Simulation summary

compound & space group & system & method & remark & result & experimental value \\
\hline
Co2GeSi & P21 & -1.6% biaxial strain in the (100) plane & DFT-PBEsol & - & elastic strain energy 6.828 meV/atom; direction-averaged in-plane stress σ$_{ip}$ (positive for tension) -6.135 GPa & - \\
SnMoS$_{2}$Te$_{2}$ & Imm2 & - & DFT-PBEsol & - & atomic volume 27.3 Å³ per atom & - \\
KAgCrF6 & Imma & - & PBE+U & - & atomic volume 15.7 Å³ per atom & - \\
ordered Si$_{0.5}$Ge$_{0.5}$ & P$\bar{6}$m2 & ε$_{biax}$ = -0.5% in the (10$\bar{1}$0) plane & DFT-PBE & - & atomic volume 21.9 Å³ per atom & - \\
FeNdP$_{3}$ & Pbcm & - & DFT-PBE & - & lattice constant a 12.03 Å; lattice parameter b 5.182 Å; lattice parameter c 5.309 Å & - \\
MoSi$_{3}$C$_{4}$ & Cm & - & WC & doubtful: it includes the strain energy of another functional's geometry & ΔH$_{f}$ 0.11 eV atom⁻¹ & - \\
ordered Zr$_{0.5}$Hf$_{0.5}$O$_{2}$ & P2$_{1}$/c & -0.75% axial strain in the [001] direction & PBE0@PBE & - & calculated VBM–CBM gap 6.45 eV & - \\
SnWTe$_{4}$ & P3m1 & - & rVV10 & - & ΔH$_{f}$ 0.16 eV atom⁻¹ & - \\
SiO$_{2}$ & Fd$\bar{3}$m & ε$_{biax}$ = +2% in the (110) plane & non-SCC DFTB (tight binding) & - & atomic volume 16.6 Å³ per atom & unstrained SiO2 (Fd-3m): volume 15.04 Å³/atom (diffraction) \\
InBPAs & P3m1 & - & DFT-r2SCAN & - & density of states within about 0.4 eV of the Fermi energy 0.349 states/eV per atom & - \\
Al$_{5}$Cu$_{4}$Ag & C2/m & - & PET-OMat-S (machine-learned potential) & - & ΔH$_{f}$ -0.17 eV atom⁻¹ & - \\
AlGa$_{2}$N$_{3}$ & P3m1 & at 16 gigapascals & DFT-PBEsol & - & lattice constant a 3.085 Å; lattice parameter c 15.00 Å; density 5.600 g/cm^3; nearest-neighbor distance averaged over all atoms 1.876 Å; min. Al–1NN distance 1.852 Å; maximum first-shell Al–neighbour separation r$_{max}$ 1.868 Å & - \\
VO$_{2}$(R) & - & at 2.5 gigapascals & PET-OMAD-S (machine-learned potential) & - & atomic volume 9.4 Å³ per atom & VO2 (P42/mnm) at ambient pressure: volume 9.77 Å³/atom (diffraction) \\
Na4BaS2Br2 & P4/mmm & on the lattice of Na4BaS2I2 & PW91 & - & calculated minimum direct band gap 2.138 eV & - \\
SnHf$_{3}$O$_{8}$ & Amm2 & - & DFT-PBEsol & - & atomic volume 11.0 Å³ per atom & - \\
GaInTe$_{3}$ & P6$_{3}$/mmc & - & PBE+D3 & - & calculated VBM–CBM gap 0.00 eV & - \\
SnCd$_{2}$GeO$_{6}$ & R3 & - & DFT-PBE & - & atomic volume 12.9 Å³ per atom & - \\
BiI & P6$_{3}$/mmc & - & LDA (VWN) & - & mean Fermi velocity ⟨v$_{F}$⟩ 4.653 10⁵ m/s & - \\
Al$_{2}$GaB$_{3}$N$_{6}$ & Amm2 & at 1 gigapascals & HSE06@PBE & - & calculated VBM–CBM gap 3.46 eV & - \\
SrAl2HfO6 & P4/mmm & on the lattice of BaAl2HfO6 & DFT-PBEsol & - & electron effective mass m* 0.56 m₀ & - \\
Ru$_{11}$Mo & R32 & - & PET-OMAD-S (machine-learned potential) & - & ΔH$_{f}$ -0.01 eV atom⁻¹ & - \\
Al$_{2}$Ti$_{3}$Y$_{3}$C$_{2}$ & P4mm & ε$_{biax}$ = +4.5% in the (100) plane & PET-MAD-S 1.6 (machine-learned potential) & - & elastic strain energy 43.50 meV/atom; direction-averaged in-plane stress σ$_{ip}$ (positive for tension) 7.049 GPa & - \\
Sn2SSe3 & P3m1 & - & PBE+D3(BJ) & - & density of states within about 0.2 eV of the Fermi energy 0.400 states/eV per atom & - \\
anti-Ruddlesden–Popper Ca$_{4}$As$_{2}$O & I4/mmm & +2% strain along [001], no Poisson relaxation & HSE06@PBE & - & calculated VBM–CBM gap 2.17 eV & - \\